BCoTa [Pnma] by r2SCAN (remark: the magnetic order is undecided) -> largest site-resolved magnetic moment 0.37 μB, saturation magnetic polarisation J_s 0.15 T, abs(P(E_F)) 6 %, energy of the lowest non-ferromagnetic order relative to the ferromagnetic state 1 meV per magnetic atom
NpTe3 [P21/m] by r2SCAN+rVV10 -> largest site-resolved magnetic moment 3.42 μB, saturation magnetic polarisation J_s 0.00 T, energy of the lowest non-ferromagnetic order relative to the ferromagnetic state -3 meV per magnetic atom
Pr2Co3Ge5 [Ibam] by r2SCAN (remark: 4f moments left out; the magnetic order is undecided) -> largest site-resolved magnetic moment 1.13 μB, saturation magnetic polarisation J_s 0.06 T, abs(P(E_F)) 11 %, energy of the lowest non-ferromagnetic order relative to the ferromagnetic state 0.0 meV per magnetic atom; vs experiment: saturation moment per atom 0.366 μB (single crystal, along c, 1.8 K, magnetization up to 7 T)
OV3 [P4/nmm] by r2SCAN -> largest site-resolved magnetic moment 1.68 μB, saturation magnetic polarisation J_s 0.00 T, abs(P(E_F)) 0.00 %